Simulation summary

ScSbSe2Te (R3m) / PBE+D3(BJ) / unit cell dimension a 3.979 Å / c-axis length 28.59 Å / volumetric mass density 5.748 g/cm^3 / average nearest-neighbor distance 2.790 Å
InAl3As4 (Cm), +1% uniaxial strain along [001] / DFT (PBEsol) / unit cell dimension a 13.52 Å / b lattice parameter 4.073 Å / c-axis length 7.146 Å / volumetric mass density 4.245 g/cm^3 / average nearest-neighbor distance 2.476 Å / smallest first-neighbour distance of indium 2.594 Å
ordered Sn0.25Ge0.75Se0.25Te0.75 (Cm) / DFT (PBE) / unit cell dimension a 14.20 Å / b lattice parameter 4.231 Å / c-axis length 7.656 Å / volumetric mass density 5.892 g/cm^3 / average nearest-neighbor distance 2.819 Å / conventional-cell β 102.0 deg
SrNi2Ag3 (P6/mmm), -0.5% biaxial strain in the (0001) plane / DFT (PBEsol) / unit cell dimension a 5.425 Å / c-axis length 4.197 Å / volumetric mass density 8.207 g/cm^3 / average nearest-neighbor distance 2.704 Å / smallest first-neighbour distance of strontium 3.132 Å / longest Sr–X distance (X = first-shell neighbor) 3.429 Å
AgPbAs (P42/mmc), at 3 GPa / DFT (PBEsol) / unit cell dimension a 4.849 Å / c-axis length 6.553 Å / volumetric mass density 8.404 g/cm^3 / average nearest-neighbor distance 2.592 Å / smallest first-neighbour distance of silver 2.425 Å / longest Ag–X distance (X = first-shell neighbor) 2.425 Å
AlB3N4 (P-6m2), under 6 GPa pressure / rev-vdW-DF2 / unit cell dimension a 2.617 Å / c-axis length 23.17 Å / volumetric mass density 2.790 g/cm^3 / average nearest-neighbor distance 1.555 Å / smallest first-neighbour distance of boron 1.511 Å / longest B–X distance (X = first-shell neighbor) 1.511 Å
14H-carborundum (P3m1) / DFT (r2SCAN) / unit cell dimension a 3.078 Å / c-axis length 35.23 Å / volumetric mass density 3.224 g/cm^3 / average nearest-neighbor distance 1.885 Å / smallest separation between any silicon atom and another atom 1.884 Å; vs measured: a = 3.08, c = 35.277 Å (diffraction); SiC (6H, P63mc): density 3227 kg/m³ (ceramic)
ordered PbZr0.5Ti0.5O3 (Fm-3m) / DFT (PBE) / unit cell dimension a 8.138 Å / volumetric mass density 8.003 g/cm^3 / average nearest-neighbor distance 2.169 Å